Within GLLB-SC, chalcopyrite CuBS2 ((001) in-plane biaxial strain of +2.4%) is found to have an electron effective mass m* of 0.42 mₑ.
Within SevenNet-0 (machine-learned potential), hcp iron [P6_3/mmc] is found to have a minimum optical phonon frequency ω_min at the Γ point (imaginary modes negative) of 141.0 cm^-1.
Within vdW-DF-cx, Hg4BeTe5 [Imm2] is found to have a formation energy from the elements of -0.12 eV/atom.
RhFeCoSi [F-43m] was studied in MACE-MPA-0 (machine-learned potential), where its vL (polycrystal) equals 6.133 km/s, its transverse sound velocity vt of the polycrystalline aggregate equals 2.742 km/s and its Debye temperature from elastic wave velocities equals 399.6 K.
Within r2SCAN+D3(BJ), In4Se3S [P3m1] ([11-20], [0001] shear strain component = +4.5%) is found to have a strain energy of 1.493 meV/atom and a shearing stress (τ) of 0.344 GPa.
Within r2SCAN+SOC, hexagonal barium zirconium selenide [P6_3/mmc] (remark: doubtful: it includes the strain energy of another functional's geometry) is found to have a formation energy from the elements of -1.88 eV/atom.
Within PBE, SrHfRu2Ge2 [Pmn21] (-1% uniaxial strain along [010]) is found to have a DOS near EF (about ±0.4 eV) of 0.599 states/eV per atom, a strain energy of 0.487 meV/atom and a stress along the uniaxial loading direction (positive for tension) of -0.630 GPa.
Nb3Mo3Al2 [R32] ((0001) in-plane biaxial strain of +1%) was studied in PBE, where its average volume per atom equals 16.7 Å³ per atom.
Bi2Pd [I4/mmm] (+1.2% biaxial strain in the (001) plane) was studied in PBE+D3(BJ), where its a-axis lattice constant equals 3.415 Å, its cell length c equals 12.50 Å, its theoretical density equals 11.95 g/cc, its mean nearest-neighbour distance equals 2.975 Å, its shortest Pd–neighbor distance in the first coordination shell equals 2.975 Å and its maximum distance from Pd to its first-shell neighbors equals 2.975 Å. In experiments on unstrained Bi2Pd (tetragonal beta phase, I4/mmm), a = 3.369, c = 12.98 Å (single crystal, X-ray diffraction). In experiments on unstrained Bi2Pd (β, I4/mmm), the density is 11.87 g/cm³ (X-ray density).
La2FeAlO6 [P4/mmm] was studied in SevenNet-0 (machine-learned potential), where its bulk modulus B equals 177 GPa.
Within RPBE, TaMoS3Se [P3m1] (+1% [1-100] uniaxial strain) is found to have a DOS near EF (about ±0.2 eV) of 0.418 states/eV per atom.
cinnabar mercury telluride [P3_121] was studied in PBE (remark: doubtful), where its average volume per atom equals 33.7 Å³ per atom. Experiment gives HgTe (F-43m) a volume of 34.01 Å³/atom (diffraction).